We ran MACE-MPA-0 (machine-learned potential) on a 2D sheet of GeBi₂SeTe₃ and found that its mean in-plane Young's modulus of the sheet is 60.00 N/m.

When AlZnCuMn (#99) (under 8 GPa) is calculated with MACE-MPA-0 (machine-learned potential), the volume is 12 Å³ per atom.

When Al₂BiLaO₆ (#121) is calculated with r2SCAN, the lattice constant a is 5.325 Å, the lattice constant c is 7.617 Å, the density is 7.656 g/cm³ and the mean distance to the nearest neighbour is 2.021 Å.

When In2Ga6Te3Se5 (P3m1) (at 2 GPa) is calculated with r2SCAN+D3(BJ), the hole mass (harmonic mean over directions) is 0.214 m_e.

When GaSe (I4/mcm) (+2.4% uniaxial strain along [110]) is calculated with LDA, the energy relative to the unstrained cell is 1.968 meV/atom and the uniaxial stress, positive in tension is 1.331 GPa.

Experimentally, Cu3LaBa2O7 (Pmmm) has a = 3.897, b = 3.934, c = 11.791 Å (X-ray powder diffraction, on the paper's own axes). When orthorhombic Cu₃LaBa₂O₇ ((001) in-plane biaxial strain of +1.5%) is calculated with PBE, the lattice constant a is 3.971 Å, the lattice constant b is 4.044 Å, the lattice constant c is 11.78 Å, the density is 6.289 g/cm³, the mean distance to the nearest neighbour is 2.150 Å and the shortest distance from Cu to its first shell of neighbours is 1.869 Å.

When InI (Cmcm) is calculated with PBE (remark: without LO-TO splitting), the top optical phonon is 74 cm⁻¹.

We ran PBE+D3(BJ) on In2AlSb3 (I-4m2) and found that its energy of formation is -0.1 eV per atom.